Ge2As2O (space group Cmc21); PBEsol; mean atomic volume: 21.0 Å³ per atom
BaCa (space group R-3m); MACE-MPA-0 (machine-learned potential); mean atomic volume: 52.3 Å³ per atom
RbScO₂ (rubidium scandium oxide) (space group P4/nmm); PBEsol; mean atomic volume: 17.3 Å³ per atom; vs observed: RbScO2 (P63/mmc): volume = 14.63 Å³/atom (diffraction)
MgHg₂S₃ (magnesium mercury sulfide) (space group Cc), [010] axis strained uniaxially by +3.6%; HSE06; mean atomic volume: 25.0 Å³ per atom
TlCuSe (space group P4/nmm); r²SCAN+rVV10; mean atomic volume: 22.3 Å³ per atom
ordered Mg₀.₅Cd₀.₅Se₀.₇₅Te₀.₂₅ (space group Cm); r²SCAN; mean atomic volume: 23.3 Å³ per atom
TaAl intermetallic (space group I4₁/amd); PET-MAD-S 1.6 (machine-learned potential); mean atomic volume: 16.5 Å³ per atom
Ba2ZrTiO6 (space group Fm-3m), -1.5% uniaxial strain along [111]; rigid-ion Morse (force field); mean atomic volume: 13.6 Å³ per atom
CaNbO₃ (calcium niobium oxide) (space group R3c); r²SCAN; mean atomic volume: 12.4 Å³ per atom
TiCoAl₂ intermetallic (space group Cmmm); PBEsol (remark: doubtful: it relaxed to a cell whose proportions differ from the given one's by over 8%); mean atomic volume: 13.5 Å³ per atom
AsSeCl (space group P2₁/m); rev-vdW-DF2; mean atomic volume: 24.9 Å³ per atom
AgSn₂ intermetallic (space group Fm-3m), (111) in-plane biaxial strain of -0.8%; HSEsol; mean atomic volume: 24.6 Å³ per atom
Fe6ZnSi (space group P4/mmm); LDA (remark: doubtful: it relaxed to a cell whose proportions differ from the given one's by over 8%); mean atomic volume: 10.4 Å³ per atom
HfIn₃N₄ (hafnium indium nitride) (space group Pm-3m); MACE-MPA-0 (machine-learned potential); mean atomic volume: 12.9 Å³ per atom
Al₄P₂BiSb (space group P-4m2); MS0; mean atomic volume: 25.3 Å³ per atom
ScHfAg intermetallic (space group P2₁/m); PET-MAD-S 1.6 (machine-learned potential); mean atomic volume: 20.7 Å³ per atom